Calculated properties

DFT (PBEsol) run on TaPd2 (No. 71) finished: electrical resistivity at 300 K = 14 μΩ·cm
HSE06 hybrid DFT run on Ni6SiAs (No. 123) (remark: without LO-TO splitting) finished: ω_max(Γ) = 323 1/cm
r2SCAN meta-GGA run on barium fluorosilicate (No. 166) finished: average volume per atom = 13 Å3/atom [measured: volume = 13.08 Å³/atom (diffraction)]
r2SCAN meta-GGA run on lithium auride (No. 129), (2,2) superlattice finished: theoretical density = 10.58 g cm⁻³, average nearest-neighbour interatomic distance = 2.651 Å, cell length a = 3.370 Å, lattice parameter c = 5.636 Å, average distance from Li to its 8 nearest neighbors = 2.741 Å, average distance from Au to its 8 nearest neighbors = 2.766 Å
DFT (PBEsol) run on VB4 (No. 71) finished: E_f = -0.3 eV atom⁻¹
BEEF-vdW run on TiSiC2 (P-4m2) finished: bulk modulus = 177 GPa
HSE06 hybrid DFT run on scandium aluminate (No. 31) finished: calculated energy band gap = 5.1 eV
r2SCAN meta-GGA run on WMo (Fd-3m) finished: E_f = 0.0 eV atom⁻¹
HSE06 hybrid DFT run on V5WN6 (No. 189) (remark: doubtful: it includes the strain energy of another functional's geometry) finished: energy relative to the composition-weighted average of WN and VN in their P-6m2 forms = -71.55 meV atom⁻¹
DFT (PBEsol) run on SrLa2SnO6 (No. 148), -1.5% strain applied along the [11-20] axis (remark: without LO-TO splitting) finished: ω_max(Γ) = 610 1/cm
HSE06 hybrid DFT run on Pb3CdTe4 (No. 12) finished: E_f = -0.4 eV atom⁻¹
DFT (PBEsol) run on ordered Al0.5In0.5Se (No. 8) (remark: doubtful: it relaxed to a cell whose proportions differ from the given one's by over 8%; without LO-TO splitting) finished: ω_max(Γ) = 342 1/cm